Calculated properties

crystal  symmetry  system  method  remark  result  measured
tetragonal K2PbSnBr6 (potassium lead tin bromide)  P4/mmm, no. 123  at 2 GPa  PBE  -  lattice constant a 5.757 Å; lattice constant c 11.51 Å; density 3.848 g/cm³; mean distance to the nearest neighbour 3.096 Å; shortest distance from Sn to its first shell of neighbours 2.840 Å; longest distance from Sn to its first shell of neighbours 2.878 Å  -
hexagonal Nb4MnS8 (niobium manganese sulfide)  P6_3/mmc, no. 194  -  PBEsol  not the ground state  lattice constant a 6.600 Å; lattice constant c 11.79 Å; density 5.102 g/cm³; mean distance to the nearest neighbour 2.404 Å  a = 6.656, c = 12.459 Å (diffraction); Mn0.25NbS2 (alloy, hexagonal, P63/mmc): density 4.65 g/cm³
trigonal WMo7N8 (tungsten molybdenum nitride)  P3m1, no. 156  -  PBE  -  lattice constant a 5.751 Å; lattice constant c 5.674 Å; density 9.885 g/cm³; mean distance to the nearest neighbour 2.150 Å  -
tetragonal Cs4CuVF8 (cesium copper vanadium fluoride)  I4/mcm, no. 140  -  PBE+U  -  lattice constant a 6.221 Å; lattice constant c 29.42 Å  -
tetragonal Al2CoCu intermetallic  P4/mmm, no. 123  [110] axis strained uniaxially by +2.4%  PBEsol  -  lattice constant a 2.883 Å; lattice constant c 5.851 Å; density 6.024 g/cm³; mean distance to the nearest neighbour 2.471 Å; shortest distance from Co to its first shell of neighbours 2.446 Å; longest distance from Co to its first shell of neighbours 2.477 Å  -
monoclinic In2GaAlP4 (indium gallium aluminum phosphide)  Cm, no. 8  -  r2SCAN  -  lattice constant a 13.30 Å; lattice constant b 4.010 Å; lattice constant c 6.975 Å; density 4.079 g/cm³; mean distance to the nearest neighbour 2.412 Å; β of the conventional cell 99.89 °  -
PbSO3  P21/m  -  PBEsol  -  lattice constant a 4.476 Å; lattice constant b 5.318 Å; lattice constant c 6.303 Å; density 6.605 g/cm³; mean distance to the nearest neighbour 1.749 Å; β of the conventional cell 105.7 °  a = 4.542, b = 5.333, c = 6.413 Å (single crystal, X-ray diffraction, on the paper's own axes), density 6.456 g/cm³ (scotlandite, calculated from X-ray cell)
CaCeFe2O6  R32  at 2 GPa  PBEsol  -  lattice constant a 5.359 Å; lattice constant c 12.69 Å; density 6.124 g/cm³; mean distance to the nearest neighbour 1.987 Å; shortest distance from O to its first shell of neighbours 1.901 Å; longest distance from O to its first shell of neighbours 1.926 Å  -